Calculated properties

Crystal  Symmetry  Case  Functional  Remark  Result  observed
Hf2WSi2  P4/mbm  -  HISS  -  electronic DOS in a window of about ±0.2 eV centered on the Fermi energy 0.223 states/eV per atom  -
CoNi6Cu  P4/mmm  Pd on the Ni site (next to 4 Co and 8 Ni), substitution level 1/24  PBEsol  -  electronic DOS in a window of about ±0.4 eV centered on the Fermi energy 1.267 states/eV per atom; spin polarization near EF -62.25 %; total spin magnetic moment of the cell 20.84 μ_B; maximum local spin moment 1.790 μ_B  -
Zr2TiSn  P4/mmm  Hf on the Zr site, substitution level 1/16  r2SCAN+SOC  -  electronic DOS in a window of about ±0.4 eV centered on the Fermi energy 1.192 states/eV per atom  -
Co4Se4BrCl3  P1  -  rev-vdW-DF2  doubtful: it includes the strain energy of another functional's geometry  enthalpy of formation -0.6 eV atom⁻¹  -
TiS  I41md  (110)-oriented surface, t_film = 11.3 Å  r²SCAN  -  electron affinity 3.1 eV  -
Y3RhSi3  P-1  -  HSE06  -  electronic DOS in a window of about ±0.4 eV centered on the Fermi energy 0.447 states/eV per atom  -
RbK2LaI6  R3  -  HISS  -  theoretical maximum bandgap in the neighbourhood of the Fermi energy 5.139 eV; theoretical E_gap (HOMO-LUMO) 5.139 eV  -
ordered CdS0.6Te0.4  Cm  neutral vacant S site (site 2 of 3), 30 atoms/cell  HSE06  -  theoretical maximum bandgap in the neighbourhood of the Fermi energy 1.776 eV; theoretical E_gap (HOMO-LUMO) 1.776 eV  CdS0.6Te0.4 (alloy): optical gap = 1.54 eV (film, direct allowed transition, Tauc plot)
Ba2ScAsO6  Fm-3m  Sn substituting for As, 1 in 4  PET-OMat-S+D3(BJ) (machine-learned potential)  -  substitutional energy 0.0 eV  -
InGaAl3P5  P1  neutral Ga vacancy, 40-atom cell, from the pure elements  PBEsol+D3(BJ)  doubtful: it includes the strain energy of another functional's geometry  defect formation enthalpy ΔHf 4.7 eV  -
ordered HgS0.5Te0.5  I-42d  Se on the S site, substitution level 1/8  HSE06  -  theoretical E_gap (HOMO-LUMO) 0.000 eV  -
gamma′-TaCo3  -  Mo on the Ta site, substitution level 1/8  PBEsol  -  electronic DOS in a window of about ±0.4 eV centered on the Fermi energy 1.028 states/eV per atom  -
ScPdP  P31m  -  HSE06  doubtful: the average over energy may be far from the value at the Fermi level itself, and can even change the other way  electronic DOS in a window of about ±0.4 eV centered on the Fermi energy 0.117 states/eV per atom  -
Cu3In2  P-3m1  (0001)-oriented surface, t_film = 16.1 Å  PBEsol  -  surface energy 1.1 J/m2  -
Sc4BiSe3  Pmmm  neutral interstitial H, 32 atoms/cell  optPBE-vdW  -  electronic DOS in a window of about ±0.4 eV centered on the Fermi energy 0.611 states/eV per atom  -
Ti2V10CrMo3  Pmmm  -  PET-OMat-S (machine-learned potential)  -  aggregate shear-wave velocity VS 1.646 km s⁻¹; ΘD (elastic) 231.2 K  -
YC  C2/m  -  HSE06  -  theoretical energy band gap 0.0 eV  -
ScPS4  -  Sn on the Sc site in a sheet, substitution level 1/6  HSE06  doubtful  valence band maximum below the vacuum level 6.1 eV  -
Ni2B  I4/mcm  -  r²SCAN  -  unit-cell parameter a 4.927 Å; cell length c 4.214 Å  a = 4.991, c = 4.247 Å (XRD)
BiTeSe4  P-1  -  LDA  without LO-TO splitting  highest-frequency Γ mode without LO–TO splitting 210 cm^-1  -
HfZnAl2  P4/mmm  -  r²SCAN  -  electronic DOS in a window of about ±0.4 eV centered on the Fermi energy 0.237 states/eV per atom  -
MgSnF6  R-3  Bi on the Sn site, substitution level 1/4  LAK  -  total spin magnetic moment of the cell 1 μ_B  -
orthorhombic AgInSe2  -  (010)-oriented surface, t_film = 4.3 Å  HSEsol  -  electron affinity 3.7 eV  -
Hf4In2BN  P-3m1  (10-10)-oriented surface, t_film = 11.5 Å  HISS  doubtful: it includes the strain energy of another functional's geometry  surface energy 2.5 J/m2  -